Computed values

DD-RSH-CAM run on MgPb3S3Se [R3m], neutral Mg-on-Pb antisite (site 1 of 3), 32-atom cell finished: theoretical widest gap in the density of states around E_F = 0.921 eV, theoretical E_LUMO − E_HOMO = 0.921 eV
HSE06 run on VKS₂O₈ [R-3], neutral interstitial vanadium, 36-atom simulation cell finished: theoretical widest gap in the density of states around E_F = 1.218 eV, theoretical E_LUMO − E_HOMO = 0.259 eV, total spin moment m_s of the cell = 11 μB, highest spin magnetic moment among all atomic sites = 2.400 μB
optB88-vdW run on ordered ZnSe₀.₆Te₀.₄ [R3m], neutral point defect Teᵢ, 40-atom simulation cell finished: theoretical widest gap in the density of states around E_F = 0.602 eV, theoretical E_LUMO − E_HOMO = 0.602 eV
r2SCAN run on anti-K2NiF4-type Bi₂Ca₄O, point defect Se(Bi), substitution level 1/10 finished: theoretical widest gap in the density of states around E_F = 1.338 eV, theoretical E_LUMO − E_HOMO = 0.000 eV
r2SCAN50 run on Ba2SH2 [P-3m1], As substituting for S, 1 in 6 (remark: doubtful: the run may have ended in a false, metastable or unconverged electronic or spin state) finished: theoretical widest gap in the density of states around E_F = 3.369 eV, theoretical E_LUMO − E_HOMO = 3.369 eV
HSE06+D3(BJ) run on epsilon-indium(II) selenide [P-6m2] finished: theoretical widest gap in the density of states around E_F = 1.143 eV, theoretical E_LUMO − E_HOMO = 1.143 eV [experiment: band gap 1.31 eV (4 K, near-band-edge photoluminescence peak)]
RS-DDH run on ordered Ga₀.₇₅Al₀.₂₅Se₀.₆₂₅S₀.₃₇₅ [P3m1] finished: theoretical widest gap in the density of states around E_F = 2.007 eV, theoretical E_LUMO − E_HOMO = 2.007 eV
HSE06 run on BaI₂O₆ [C2/c], point defect S(O) (site 3 of 3), substitution level 1/24 finished: theoretical widest gap in the density of states around E_F = 4.074 eV, theoretical E_LUMO − E_HOMO = 4.074 eV
DD-RSH-CAM run on ordered Rb₀.₄Na₀.₆Br [C2/m], neutral point defect Vac(Br) (next to 4 Na), 30-atom simulation cell (remark: doubtful: a hybrid seldom loses a moment, so this one has probably kept a false state from its start) finished: theoretical widest gap in the density of states around E_F = 5.231 eV, theoretical E_LUMO − E_HOMO = 0.000 eV, total spin moment m_s of the cell = 0.000 μB, highest spin magnetic moment among all atomic sites = 0.000 μB
HSE06 run on ordered Mg₀.₄Cd₀.₆S [R3m] finished: theoretical widest gap in the density of states around E_F = 2.700 eV, theoretical E_LUMO − E_HOMO = 2.700 eV
HSE06+D3(BJ) run on YPSe4 [P-1], Cl substituting for Se (site 1 of 4), 1 in 16 finished: theoretical widest gap in the density of states around E_F = 1.244 eV, theoretical E_LUMO − E_HOMO = 1.244 eV, total spin moment m_s of the cell = 1 μB, highest spin magnetic moment among all atomic sites = 0.232 μB
HSE06 run on Ga3AlN4 [R3m], As substituting for N (site 4 of 4), 1 in 16 finished: theoretical widest gap in the density of states around E_F = 1.857 eV, theoretical E_LUMO − E_HOMO = 1.857 eV [experiment: Al0.25Ga0.75N (alloy, amorphous): optical gap 4.1 eV (film, from transmission cutoff near 300 nm, UV-visible transmission)]
HSE06 run on MgCd4Se2Te3 [Cm] finished: theoretical widest gap in the density of states around E_F = 1.201 eV, theoretical E_LUMO − E_HOMO = 1.201 eV
AM05+U run on cubic strontium titanium oxide [Pm-3m], neutral point defect Liᵢ, 40-atom simulation cell (remark: doubtful: the cell's symmetry or starting geometry may have kept it from a lower structure) finished: theoretical widest gap in the density of states around E_F = 2.310 eV, theoretical E_LUMO − E_HOMO = 0.000 eV [experiment: undoped SrTiO3 (Pm-3m): band gap 3.2 eV (powder, photoelectrochemical photocurrent spectrum)]
r2SCANh run on HfMnO4 [P2/c], N substituting for O (next to 2 Hf and 1 Mn), 1 in 16 (remark: not the ground state; doubtful) finished: theoretical widest gap in the density of states around E_F = 1.835 eV, theoretical E_LUMO − E_HOMO = 1.835 eV, total spin moment m_s of the cell = 11 μB, highest spin magnetic moment among all atomic sites = 2.865 μB
SCAN0 run on ordered Ga₀.₆₂₅Al₀.₃₇₅N [Pm], point defect In(Ga) (site 2 of 5), In doping level: 10% finished: theoretical widest gap in the density of states around E_F = 4.568 eV, theoretical E_LUMO − E_HOMO = 4.568 eV
HSEsol run on CuNO₃ (cuprous nitrate) [R-3c], point defect Si(N), substitution level 1/8 finished: theoretical widest gap in the density of states around E_F = 0.596 eV, theoretical E_LUMO − E_HOMO = 0.000 eV, total spin moment m_s of the cell = 0.998 μB, highest spin magnetic moment among all atomic sites = 0.202 μB
HSE06 run on ordered USi₀.₅Ge₀.₅O₄ [I-4], point defect N(O) (next to 1 Ge), N doping level: 12.5% (remark: doubtful: the run may have ended in a false, metastable or unconverged electronic or spin state) finished: theoretical widest gap in the density of states around E_F = 1.305 eV, theoretical E_LUMO − E_HOMO = 1.305 eV, highest spin magnetic moment among all atomic sites = 1.873 μB
HSE06 run on Cd2OSe [I-42d] finished: theoretical widest gap in the density of states around E_F = 0.839 eV, theoretical E_LUMO − E_HOMO = 0.839 eV
HSE06 run on Cu2ZnSnS4 [Pmn21], Te substituting for S (site 1 of 3), 1 in 16 (remark: doubtful) finished: theoretical widest gap in the density of states around E_F = 1.052 eV
HSE06+D3(BJ) run on ordered Hf₀.₇₅Ti₀.₂₅S₁.₇₅Se₀.₂₅ [Cm], point defect Ta(Hf) (next to 4 S and 2 Se), substitution level 1/9 finished: theoretical widest gap in the density of states around E_F = 1.073 eV, theoretical E_LUMO − E_HOMO = 0.000 eV
HISS run on montroydite (mercury oxide), point defect Fe(Hg), substitution level 1/16 (remark: doubtful: the moment doesn't fit the electron count, so bands are partly filled on this k-mesh) finished: theoretical widest gap in the density of states around E_F = 2.210 eV, theoretical E_LUMO − E_HOMO = 0.000 eV, total spin moment m_s of the cell = 4.25 μB, highest spin magnetic moment among all atomic sites = 3.984 μB [experiment: undoped HgO (Pnma): band gap 2.19 eV (powder, photoconductivity)]
HSE12s+SOC run on Ga₅In₂As₂Sb₅ [Imm2] finished: theoretical widest gap in the density of states around E_F = 0.208 eV, theoretical E_LUMO − E_HOMO = 0.208 eV
LAK run on InSc₅N₆ [Pmmm], neutral point defect Vac(Sc) (site 3 of 3), 24-atom simulation cell finished: theoretical widest gap in the density of states around E_F = 1.858 eV, theoretical E_LUMO − E_HOMO = 0.000 eV